Formula	Space group	Case	Functional	Remark	Result	expt.
ordered WS1.5Te0.5	Cm, No. 8	two-dimensional (2D) nanosheet, thickness of 3 layers	r2SCAN+D3(BJ)	doubtful	electron affinity 5.85 eV	-
(10-10)-oriented C14 CeOs2 surface	-	d_slab = 9.2 Å	PBEsol	-	density of states within about 0.2 eV of the Fermi level 2.138 states/eV per atom	-
(001)-oriented YAuSi surface	Pnma, No. 62	d_slab = 7.7 Å	r²SCAN	-	density of states within about 0.2 eV of the Fermi level 0.560 states/eV per atom	-
(001)-oriented barium titanium oxide surface	C2/m, No. 12	d_slab = 12.1 Å	GAM	doubtful: it includes the strain energy of another functional's geometry	surface energy 0.60 J/m2	-
germanium oxide	Ibam, No. 72	-	r²SCAN	-	volume 14.6 Å³/atom	GeO2 (P42/mnm): volume = 9.23 Å³/atom (diffraction)
(10-10)-oriented Y4Zn3Sn surface	R-3m, No. 166	d_slab = 5.8 Å	HSE06	-	computed band gap 0.00 eV	-
Ti3CrN4	Pmmm, No. 47	Cr_Ti^× (site 1 of 2), calculated in a cell of 32 atoms	r²SCAN	-	mean outward shift of the defect site's first shell of neighbours -0.021 Å; largest shift of a host atom 0.041 Å	-
LaAu4	I4/mmm	(001) surface, 9.7 Å film	HISS	-	computed band gap 0.00 eV	-
Fe2Ga2S5	P6_3/mmc, No. 194	two-dimensional (2D) nanosheet, thickness of 2 layers	rVV10	not the ground state	cleavage energy -0.56 J/m2	-
SrMg2Ir4Si4	I-42m, No. 121	-	HSE06	-	density of states within about 0.4 eV of the Fermi level 0.322 states/eV per atom	-
(11-20)-oriented Ga2Al3As2Sb3 surface	R3m, No. 160	d_slab = 8.4 Å	PBEsol	-	surface energy 0.57 J/m2	-
La6PtSe3S2	P-1, No. 2	C_i^×, calculated in a cell of 36 atoms	HISS	-	density of states within about 0.4 eV of the Fermi level 0.402 states/eV per atom	-
ordered Mg0.25Cd0.75Se	P3m1, No. 156	V_Cd^× (site 3 of 3), 32-atom supercell, elemental reference states	mBEEF	doubtful: it includes the strain energy of another functional's geometry	formation energy 3.93 eV	-
hexagonal titanium diboride	-	Lu_Ti, sublattice concentration 1/8	WC	-	density of states within about 0.4 eV of the Fermi level 0.138 states/eV per atom	-
CdAt2	R-3m, No. 166	two-dimensional (2D) nanosheet, thickness of 2 layers	r2SCAN+D3(BJ)	-	ionization potential 6.01 eV	-
MgIn2Ga9	P4/mmm	neutral In vacancy, 24-atom cell	r²SCAN	doubtful: it relaxed to a cell whose proportions differ from the given one's by over 8%	density of states within about 0.4 eV of the Fermi level 0.378 states/eV per atom	-